{"formula": "hexagonal lithium silver gallium oxide (LiAgGa2O4)", "sg": "No. 194", "case": "Zn at the Ga position", "xc": "r2SCAN, against HSE06's band edges", "distance of the deepest charge transition level from the closer band edge [eV]": 0.65, "dopant acceptor ionisation energy from the valence-band edge [eV]": 0.65}
{"formula": "Zn4Al2SbAsSe4", "sg": "C2", "xc": "r2SCAN meta-GGA", "hydrogenic donor binding energy [meV]": 18.8, "effective Bohr radius of a hydrogenic donor [Å]": 36.3, "effective static dielectric constant seen by a point charge": 10.5}
{"formula": "hexagonal GeNi6P2", "sg": "No. 190", "case": "H at an interstitial site", "xc": "DFT-LDA", "H binding energy (one added atom) [eV]": -0.84, "volume change on inserting one H atom [Å^3]": 3.6, "H-induced change in net cell magnetic moment (one atom added) [μ_B]": 0.00}
{"formula": "tetragonal terbium chromium silicide (TbCrSi)", "sg": "No. 129", "xc": "GGA-PBEsol", "remark": "4f moments left out", "max. atomic moment [μ_B]": 1.69, "μ0M [T]": 0.00, "absolute value of the spin polarization at EF [%]": 0.00, "ferromagnetic stabilization energy relative to the lowest competing magnetic order [meV per magnetic atom]": -63}
{"formula": "monoclinic CdMnO5Si", "sg": "No. 15", "case": "neutral O monovacancy", "xc": "r2SCAN meta-GGA", "change in total cell magnetization due to one vacancy [μ_B]": 0.00}
{"formula": "triclinic strontium niobium oxide (Sr5Nb2O10)", "sg": "No. 1", "xc": "r2SCAN+rVV10", "crystal density [g/cm3]": 5.16, "E_compound − E_competing phases [meV per atom]": 12, "cohesive energy [eV per atom]": 6.25}
{"formula": "cubic thallium lead telluride (TlPb7Te8)", "sg": "No. 225", "xc": "r2SCAN+rVV10", "crystal density [g/cm3]": 8.19, "E_compound − E_competing phases [meV per atom]": 18, "cohesive energy [eV per atom]": 3.20, "electronic density of states at the Fermi level N(EF) [per eV per atom]": 0.40}
{"formula": "orthorhombic Al5As3S3", "sg": "No. 26", "case": "Ge at the As position", "xc": "the study of a defect (r2SCAN+rVV10, along one configuration coordinate)", "room-temperature linewidth of the acceptor emission band [eV]": 0.31, "Huang-Rhys factor of the defect": 7.1}
{"formula": "anti-Ruddlesden–Popper As2Ca4O", "case": "(0 0 1)-oriented surface", "xc": "r2SCAN meta-GGA", "surface formation energy [J/m2]": 0.64}
{"formula": "cubic Cu4Ga6InNbNi4", "sg": "No. 215", "xc": "r2SCAN+rVV10", "mean atomic volume [A^3/atom]": 13.1}
{"formula": "orthorhombic lithium magnesium bromide (Li2MgBr4)", "sg": "No. 65", "xc": "r2SCAN+rVV10", "stabilisation energy of the self-trapped hole relative to the delocalised hole [eV]": 0.61, "energy of the self-trapped hole level above the valence band maximum [eV]": 1.91}
{"formula": "trigonal calcium copper telluride (Ca4Cu2Te3)", "sg": "No. 164", "xc": "GGA-PBEsol", "G [GPa]": 25, "elastic modulus (E) [GPa]": 64}
{"formula": "hexagonal samarium niobium sulfide (SmNb4S8)", "sg": "No. 194", "xc": "r2SCAN meta-GGA", "G [GPa]": 46, "elastic modulus (E) [GPa]": 114}
{"formula": "trigonal sodium ruthenium oxide (NaRuO3)", "sg": "No. 163", "xc": "r2SCAN meta-GGA", "G [GPa]": 34, "elastic modulus (E) [GPa]": 91}
{"formula": "cubic ZnTe (zinc telluride)", "sg": "No. 216", "xc": "HSE06+D3", "mean atomic volume [A^3/atom]": 27.6, "observed": "volume 28.22 Å³/atom (diffraction)"}
{"formula": "MgZnGe2Te5", "sg": "P3m1", "case": "(01-13) surface", "xc": "r2SCAN+rVV10", "surface formation energy [J/m2]": 0.18}
{"formula": "monoclinic ordered Hg0.3Cd0.7F2", "sg": "No. 12", "case": "(0 1 0)-oriented surface", "xc": "r2SCAN+rVV10", "surface formation energy [J/m2]": 0.76}
{"formula": "half-Heusler AsIrZr", "xc": "r2SCAN meta-GGA", "magnetic moment per atom [μB per atom]": 0.00}
{"formula": "monoclinic copper oxide (Cu3O4)", "sg": "No. 12", "xc": "r2SCAN+U+rVV10", "calculated band gap [eV]": 0.00}
{"formula": "triclinic Rb2UO2Cl4·2H2O", "sg": "No. 2", "xc": "r2SCAN+rVV10", "crystal density [g/cm3]": 3.60, "E_compound − E_competing phases [meV per atom]": 1, "cohesive energy [eV per atom]": 4.20}
{"formula": "tetragonal cadmium zinc fluoride (CdZn2F6)", "sg": "No. 136", "xc": "a fit to the RPA's screening (on r2SCAN's bands)", "range-separation parameter [Å⁻¹]": 1.43}
{"formula": "orthorhombic tungsten cobalt boride (WCoB)", "sg": "No. 62", "xc": "r2SCAN meta-GGA", "mean atomic volume [A^3/atom]": 10.1, "observed": "volume 10.20 Å³/atom (diffraction)"}
{"formula": "monoclinic F8NaO4Rb4VW", "sg": "No. 8", "xc": "r2SCAN+rVV10", "crystal density [g/cm3]": 4.40, "E_compound − E_competing phases [meV per atom]": 43, "cohesive energy [eV per atom]": 4.82}
{"formula": "orthorhombic sodium tin iodide (NaSnI3)", "sg": "No. 62", "xc": "HSE06 hybrid DFT", "formation energy from the elements [eV per atom]": -0.85}
{"formula": "antiperovskite CLa3Sn", "xc": "r2SCAN meta-GGA", "crystal density [g/cm3]": 6.38, "E_compound − E_competing phases [meV per atom]": -25, "cohesive energy [eV per atom]": 5.15, "electronic density of states at the Fermi level N(EF) [per eV per atom]": 0.48}
{"formula": "orthorhombic intermetallic Sr2Pt2Al", "sg": "No. 72", "xc": "r2SCAN meta-GGA", "crystal density [g/cm3]": 7.38, "cohesive energy [eV per atom]": 4.56, "electronic density of states at the Fermi level N(EF) [per eV per atom]": 0.296}
{"formula": "Ti2GeO6", "sg": "P42/mnm", "xc": "r2SCAN meta-GGA", "crystal density [g/cm3]": 4.85, "E_compound − E_competing phases [meV per atom]": 34, "cohesive energy [eV per atom]": 6.16}
{"formula": "rhombohedral CN4Zr5", "sg": "No. 166", "xc": "DFT-LDA", "magnetic moment per atom [μB per atom]": 0.00}
{"formula": "orthorhombic iron boride (Fe3B4)", "sg": "No. 71", "xc": "r2SCAN meta-GGA", "mean atomic volume [A^3/atom]": 7.7}
{"formula": "MgPtCdGa", "sg": "P-3m1", "case": "(01-12) surface", "xc": "r2SCAN meta-GGA", "E_vac − EF [eV]": 3.95}
{"formula": "monoclinic Cu6Hf7O20S6Sr9", "sg": "No. 10", "xc": "r2SCAN+U", "mean atomic volume [A^3/atom]": 15.5}
{"formula": "Fe2P-type CoNiP", "case": "(30-32)-oriented surface, non-spin-polarized", "xc": "r2SCAN meta-GGA", "E_vac − EF [eV]": 4.66}